Calculated properties

According to r2SCAN0, Na2LaBiTeS3 (Pm, No. 6) ([001] axis strained by +1%, remaining dimensions unchanged) has a calculated min. direct gap of 3.519 eV.
According to HSE, RbScS2 (P63/mmc, No. 194) (cell parameters taken from CsScS2) has a calculated min. direct gap of 3.315 eV.
At the HSE level, Cd2SiS4 (I-42m) (+2% uniaxial strain along [100]) shows a calculated min. direct gap of 3.572 eV.
According to HSE, KNaMg2Bi2 (P4mm, No. 99) has a calculated min. direct gap of 0.686 eV, a harmonic average of the effective mass of holes over crystal directions of 0.164 m_0, a G_VRH of 12.31 GPa, a VRH-averaged elastic modulus E of 31.04 GPa, an elastic modulus C11 of 55.41 GPa and an elastic modulus C12 of 6.67 GPa.
At the GLLB-SC level, Be3N2 (P63/mmc) (+1.2% biaxial strain in the (0001) plane) shows a calculated min. direct gap of 7.114 eV. Experiment gives Be3N2 (Ia-3) a band gap of 3.8 eV (film, ellipsometry).
At the HSE level, K2ZnSe2 (Ibam, No. 72) (cell parameters taken from K2ZnTe2) shows a calculated min. direct gap of 2.470 eV.
According to SOGGA11-X, Li2PbGeSe4 (I-42m, No. 121) has a calculated min. direct gap of 4.054 eV.
According to PBEsol0, Na2MgC2O6 (R-3m, No. 166) has a calculated min. direct gap of 6.202 eV.
At the BLYP level, rubidium chloride (R3m, No. 160) shows a calculated min. direct gap of 4.579 eV. As measured, RbCl (rocksalt, Fm-3m) has a band gap of 8.2 eV (80 K, direct, Γ15(3/2)-Γ1 interband threshold, optical absorption).
At the LDA level, AgCu2PS4 (Pmn21, No. 31) ([010] axis strained by +2.4%, remaining dimensions unchanged) shows a calculated min. direct gap of 1.090 eV.
According to HSEsol, Ga3InAsSb2P (Pm, No. 6) (remark: doubtful: the cell isn't fully relaxed) has a calculated min. direct gap of 0.746 eV and a harmonic average of the effective mass of holes over crystal directions of 0.117 m_0.
At the r2SCAN+rVV10 level, Ba3Lu4O9 (R-3, No. 148) shows a calculated min. direct gap of 3.856 eV. When Ba3Lu4O9 (R3) is measured, the band gap is 5.64 eV (powder, diffuse reflectance).
According to WC, cubic CsCdCl3 (Pm-3m) has a calculated min. direct gap of 2.242 eV. In experiments on CsCdCl3 (P63/mmc), the optical gap is 4.75 eV (optical absorption).
At the HSE level, Mg2Zn2STe3 (Pmm2, No. 25) (cell parameters taken from Mg2Cd2STe3) shows a calculated min. direct gap of 1.909 eV.
According to HISS, CuBS2 (I-42d) (-1% uniaxial strain along [110]) has a calculated min. direct gap of 3.277 eV. In the lab, unstrained CuBS2 (I-42d) shows a band gap of 3.61 eV (powder, UV-Vis diffuse reflectance).
At the GW (G0W0@PBE) level, Pb4CdS5 (R-3m, No. 166) (cell parameters taken from Pb4CdSe5) shows a calculated min. direct gap of 0.986 eV.
At the DSH level, ZrHf2SSe5 (P3m1, No. 156) shows a calculated min. direct gap of 1.849 eV.
According to HISS, diphosphorus pentaselenide (Fdd2, No. 43) has a calculated min. direct gap of 2.626 eV.
At the LDA level, Sr3Ca3SnS8 (R-3m) shows a calculated min. direct gap of 0.993 eV.
According to HSE, Ge7Si (Cm, No. 8) has a calculated min. direct gap of 0.896 eV.
According to PBE0-1/3, CaGe4O9 (C2, No. 5) (+0.5% biaxial strain parallel to (010)) has a calculated min. direct gap of 6.743 eV.
According to TPSS, TiPtSi (F-43m, No. 216) has a calculated min. direct gap of 1.855 eV.
At the HSE level, AlIn2AuO6 (P-1, No. 2) shows a calculated min. direct gap of 3.591 eV, a G_VRH of 77.20 GPa, a VRH-averaged elastic modulus E of 202.5 GPa, a Hill-averaged Poisson ratio of 0.312, a longitudinal sound speed in the polycrystalline material of 5.888 km s⁻¹ and an isotropic aggregate VS of 3.079 km s⁻¹.
According to HSE, GaSb3Se4Te2 (R3m, No. 160) (+1.6% biaxial strain parallel to (0001)) has a calculated min. direct gap of 0.614 eV.
At the LAK level, hexagonal dilithium peroxide (+0.8% biaxial strain parallel to (10-10)) shows a calculated min. direct gap of 2.953 eV. Experiment gives unstrained LiO (P63/mmc) an optical gap of 3.0 eV (powder, 295 K, UV/Vis diffuse reflectance).
According to GGA-PBEsol, Pb2Sn2SeSTe2 (Pm) has a calculated min. direct gap of 0.178 eV.
According to PBE0-1/3, Sr2MgMoO6 (P-1) has a calculated min. direct gap of 5.063 eV. In the lab, Sr2MgMoO6 (P-1) shows an optical gap of 2.7 eV (at room temperature, from the onset of optical absorption).
At the GGA-PBEsol level, Al3PAs2 (P3m1) (+2.4% biaxial strain in the (0001) plane, other dimensions held) shows a calculated min. direct gap of 1.711 eV.
According to HISS, titanium(IV) oxide-B (+0.5% [001] uniaxial strain) has a calculated min. direct gap of 5.366 eV. Measurements on unstrained TiO2 (anatase, I41/amd) find a smallest direct gap of 3.5 eV.
According to M08-HX, Rb3K3Hg3Te2Se (Imm2) has a calculated min. direct gap of 4.386 eV.
At the HSE level, sodium tetrahydridogallate (Cmcm, No. 63) shows a calculated min. direct gap of 6.217 eV.
According to ωB97X, rutile tin(IV) oxide has a calculated min. direct gap of 7.823 eV. In experiments on it, the band gap is 3.6 eV (300 K, optical).